DFT results

DFT-PBEsol gives Al1 Co1 Si1 [F-43m] a density of states within about 0.2 eV of the Fermi level of 0.650 states/eV per atom, a mean Fermi velocity of 5.560 10⁵ m/s, a shear modulus (Hill average) of 59.25 GPa, a Young's modulus (Hill average) of 157.9 GPa, an elastic constant C11 of 231.8 GPa and an elastic constant C12 of 120.3 GPa.
DFT-PBEsol predicts that C2 Rb1 S6 Sc1 [R-3] (remark: doubtful) has a mean electron mass of 0.71 m_e.
rev-vdW-DF2 predicts that TiNH [F-43m] (on the lattice of ZrNH) has a theoretical smallest direct gap of 0.471 eV.
rVV10 gives ordered InSbSe<sub>0.5</sub>S<sub>0.5</sub>Te<sub>2</sub> [P2/m] an energy of formation of -0.25 eV/atom.
DFT-PBEsol gives Ni3 Sc5 [P4/mmm] an energy of formation of -0.35 eV/atom.
DFT-HSE06 predicts that MgPt2In [I4/mmm] (remark: without LO-TO splitting) has a top optical phonon of 286 cm-1.
DFT (LDA) predicts that Ba2 Cu1 Mg1 [R3m] has a density of states within about 0.2 eV of the Fermi level of 0.865 states/eV per atom and a mean Fermi velocity of 3.650 10⁵ m/s.
MACE-MPA-0 (machine-learned potential) predicts that F6 Mn1 Ti1 [Fm-3m] (ε_[111] = +1%, uniaxial) has a volume of 16.4 Å³/atom.
HSE12 predicts that Ga1 N6 Y5 [P2/m] has a theoretical band gap of 1.78 eV.
PET-OMAD-S (machine-learned potential) predicts that ordered Sn<sub>0.25</sub>Ge<sub>0.75</sub> [I-42d] (remark: without LO-TO splitting) has a top optical phonon of 266 cm-1.
DFT-PBEsol gives LaCo2Ge2 [I4/mmm] an energy of formation of -0.63 eV/atom.
PET-MAD-S 1.6 (machine-learned potential) predicts that In1 S1 Ti2 [R3m] (remark: without LO-TO splitting) has a top optical phonon of 410 cm-1.
DFT-PBEsol gives Cs2 F6 Li3 Na1 [C2] a theoretical band gap of 6.72 eV.
LDA (VWN) predicts that Ag1 Eu1 F1 Se1 [P4/nmm] has a net moment of 1.74 μB/atom.
TASK gives Mg1 Rb2 S4 Si1 [I-42m] a theoretical band gap of 5.48 eV.
HLE17 gives Al2 In1 Sb3 [Imm2] a theoretical smallest direct gap of 0.834 eV.
DFT-r2SCAN predicts that Al2 Si1 Te1 [I-42d] (remark: doubtful) has a mean electron mass of 0.34 m_e.
DFT-PBEsol gives BaAu2SnSe4 [I222] a volume of 28.1 Å³/atom.
r²SCAN+D3(BJ) predicts that Pt3 S1 Se4 Te1 [P3m1] (remark: without LO-TO splitting) has a top optical phonon of 297 cm-1.
DFT-r2SCAN predicts that GeSi10C [P3m1] (-3% biaxial strain in the (0001) plane) has a volume of 17.8 Å³/atom.
PET-MAD-S 1.6 (machine-learned potential) gives H1 La1 S2 [P2<sub>1</sub>/m] (ε_[100] = -3%, uniaxial) (remark: without LO-TO splitting) a top optical phonon of 2666 cm-1.
DFT-HSE06 predicts that Cd1 Pb2 Se6 Sn3 [C2/m] has a theoretical band gap of 0.73 eV.
PET-OMat-S (machine-learned potential) predicts that C1 S1 Ti2 [R3m] has a volume of 12.5 Å³/atom. In the lab, C1 S1 Ti2 (P63/mmc) shows a volume of 12.49 Å³/atom (diffraction).
SevenNet-l3i5 (machine-learned potential) gives N1 Si1 Ti2 [R3m] a lowest optical phonon at the zone centre (negative if imaginary) of 179.8 cm⁻¹.
optB88-vdW predicts that Pt3 S4 Te2 [C2/m] (remark: doubtful: it includes the strain energy of another functional's geometry) has an energy of formation of -0.40 eV/atom.
PBEsol+U predicts that As1 Ca1 Mo1 O6 [P312] has a largest spin moment on one atom of 0.888 μB.
DFT-r2SCAN gives K2SeS [P63mc] (+4.5% biaxial strain in the (0001) plane) a lowest optical phonon at the zone centre (negative if imaginary) of 39.46 cm⁻¹, a mean electronic relative permittivity of 3.341 and a long-wavelength refractive index (mean over directions) of 1.828.
r²SCAN+SOC predicts that N4 Ta3 V3 [P4mm] has a volume of 10.9 Å³/atom.
DFT-PBEsol predicts that Hg1 I1 O6 Y1 [P312] has a hole mass (harmonic mean over directions) of 2.330 m_e, a shear modulus (Hill average) of 44.62 GPa, a Young's modulus (Hill average) of 120.1 GPa, an elastic constant C11 of 215.9 GPa and an elastic constant C12 of 141.9 GPa.
MACE-MPA-0 (machine-learned potential) gives Al1 Na1 O6 Sn2 [R3] a bulk modulus of 145 GPa.
PET-OMAD-S+D3(BJ) (machine-learned potential) gives ZrOHI [R-3m] a lowest optical phonon at the zone centre (negative if imaginary) of 58.07 cm⁻¹.
DFT-r2SCAN predicts that ordered In<sub>3</sub>SbSe<sub>0.5</sub>S<sub>1.5</sub> [Amm2] has an energy of formation of -0.43 eV/atom.